{"compound": "MoS₈W₃", "space_group": "No. 25", "system": "(010)-plane biaxial strain: -1%", "method": "PBE+D3(BJ)", "volume per atom [Å³ per atom]": 17.1}
{"compound": "BCd₂F₂O₃Rb", "space_group": "No. 155", "method": "PBE", "volume per atom [Å³ per atom]": 21.7}
{"compound": "B₃GaN₂P₂", "space_group": "No. 156", "method": "rev-vdW-DF2", "volume per atom [Å³ per atom]": 13.8}
{"compound": "Y2Sc2InN5", "space_group": "R3m", "method": "SevenNet-l3i5 (machine-learned potential)", "volume per atom [Å³ per atom]": 13.1}
{"compound": "GeTi3O8", "space_group": "P312", "system": "-3% uniaxial strain along [0001]", "method": "rigid-ion Morse (force field)", "remark": "doubtful", "volume per atom [Å³ per atom]": 22.4}
{"compound": "H₂LiMg", "space_group": "No. 123", "system": "at 10 GPa", "method": "r²SCAN", "volume per atom [Å³ per atom]": 9.6}
{"compound": "O₃SrZr", "space_group": "No. 63", "system": "(001)-plane biaxial strain: -1.5%", "method": "CHGNet 0.3.0 (machine-learned potential)", "volume per atom [Å³ per atom]": 14.1, "experiment": "unstrained O3SrZr (Pnma): volume 13.79 Å³/atom (diffraction)"}
{"compound": "BSb", "space_group": "No. 221", "method": "RPBE", "volume per atom [Å³ per atom]": 16.6}